Computed values

With SevenNet-0 (machine-learned potential), we obtain for CuLaO (space group P4/nmm, #129) a formation energy from the elements of -1.80 eV atom⁻¹.
With r2SCAN, we obtain for HfNTa2 (space group P4/nmm, #129) (at p = 6 GPa) a mean atomic volume of 14.7 Å^3/atom.
With PBEsol, we obtain for AlNb (space group P2_1/m, #11) a transverse elastic wave velocity in the polycrystal of 3.227 km/s and a Debye temperature from elastic constants of 423.1 K.
With r2SCAN, we obtain for CrIr10Ta (space group C2/m, #12) a mean atomic volume of 14.3 Å^3/atom.
Experimentally, RhY (Pm-3m) has a volume of 19.77 Å³/atom (diffraction). Calculations on RhY (space group P6_3/mmc, #194) with optB88-vdW yield a mean atomic volume of 22.2 Å^3/atom.
Calculations on BaGa2Se2Te2 (space group Cccm, #66) with vdW-DF3-opt1 yield a formation energy from the elements of -0.95 eV atom⁻¹.
Calculations on Mg3SSe2 (space group P3m1, #156) with WC yield a theoretical energy gap of 2.58 eV.
Calculations on Mg3N2 (space group R-3c) (at 16 GPa) with LDA yield a mean atomic volume of 10.5 Å^3/atom.
Calculations on AgAlSnTe4 (space group I-4, #82) with r2SCAN yield a me* of 0.40 mₑ.
With r2SCAN, we obtain for MoP3V2 (space group R32, #155) a ρ_calc of 5.881 g/cc, an average nearest-neighbor distance ⟨dNN⟩ of 2.397 Å, a unit cell dimension a of 5.490 Å, a unit-cell parameter c of 9.435 Å, a mean Mo–neighbor distance (6 nearest neighbors) of 2.429 Å and a mean V–neighbor distance (6 nearest neighbors) of 2.405 Å.
With DSH, we obtain for BaCu2Se2SiTe2 (space group C2, #5) a theoretical direct band gap of 2.665 eV.
Calculations on Ga2N4SnZn (space group I-42m, #121) with PBEsol yield a bulk modulus B0 of 167 GPa.